{"compound": "Pd₂PbBi", "space_group": "Cmc2₁", "method": "r2SCAN meta-GGA", "cell volume per atom [Å3/atom]": 21.2}
{"compound": "Li₃RhIn₂", "space_group": "P-62m", "method": "r2SCAN meta-GGA", "cell volume per atom [Å3/atom]": 16.9}
{"compound": "Ba2Pt2Zn", "space_group": "I4/mmm", "method": "r2SCAN meta-GGA", "cell volume per atom [Å3/atom]": 31.9}
{"compound": "K3CrCl5", "space_group": "C2/c", "method": "r²SCAN+U+rVV10", "cell volume per atom [Å3/atom]": 26.1}
{"compound": "alpha-manganese(II) sulfate", "method": "DFT (PBE)", "cell volume per atom [Å3/atom]": 12.6, "experiment": "volume 12.09 Å³/atom (diffraction)"}
{"compound": "Au3In", "space_group": "P63/mmc", "system": "no spin", "method": "r2SCAN meta-GGA", "cell volume per atom [Å3/atom]": 18.5, "experiment": "Au3In (Pmmn): volume 17.98 Å³/atom (diffraction)"}
{"compound": "TlF₃ (thallium trifluoride)", "space_group": "Pnma", "method": "r2SCAN meta-GGA", "cell volume per atom [Å3/atom]": 12.5, "experiment": "volume 12.40 Å³/atom (diffraction)"}
{"compound": "CoFe₅O₈", "space_group": "Pmna", "method": "r²SCAN+U", "cell volume per atom [Å3/atom]": 10.7}
{"compound": "V₃O", "space_group": "C2/m", "method": "r²SCAN+rVV10", "cell volume per atom [Å3/atom]": 11.0}
{"compound": "La₃MnI₃", "space_group": "P2₁/m", "method": "DFT (PBE)", "cell volume per atom [Å3/atom]": 36.9}
{"compound": "K2Na3AuO4", "space_group": "C2/m", "method": "r²SCAN+rVV10", "cell volume per atom [Å3/atom]": 16.3}
{"compound": "double perovskite strontium copper tungstate", "method": "r2SCAN meta-GGA", "cell volume per atom [Å3/atom]": 12.4, "experiment": "volume 12.40 Å³/atom (diffraction)"}
{"compound": "RbCu₂As₄", "space_group": "I4/mmm", "method": "r²SCAN+rVV10", "cell volume per atom [Å3/atom]": 22.3}
{"compound": "BaBC₃N₃", "space_group": "R-3c", "method": "r2SCAN meta-GGA", "cell volume per atom [Å3/atom]": 15.6}
{"compound": "MnTaO₄", "space_group": "P-1", "method": "r²SCAN+rVV10", "cell volume per atom [Å3/atom]": 10.9}
{"compound": "CsYMgCl₆", "space_group": "P312", "method": "r2SCAN meta-GGA", "cell volume per atom [Å3/atom]": 34.0}